Simulation summary

Compound	Space group	Method	Remark	Result	measured
Ge1 Si1	R3m, rhombohedral	PET-MAD-S 1.6 (machine-learned potential)	without LO-TO splitting	highest Γ-point phonon frequency 462 cm^-1	Si0.5Ge0.5 (diamond-type random alloy, Fd-3m): highest zone-centre phonon 490 cm⁻¹ (film, 300 K, Raman scattering)
Cr1 Cs1 P2 Se7	C2, monoclinic	MACE-MPA-0 (machine-learned potential)	-	formation energy -0.42 eV per atom	-
ScBN2	P-62m	r2SCAN+rVV10	-	atomic volume 10.7 A^3/atom	-
Ti-Nb-Co-Al compound TiNbCo4Al2	R-3m, rhombohedral	PET-OMat-S (machine-learned potential)	-	atomic volume 12.8 A^3/atom	-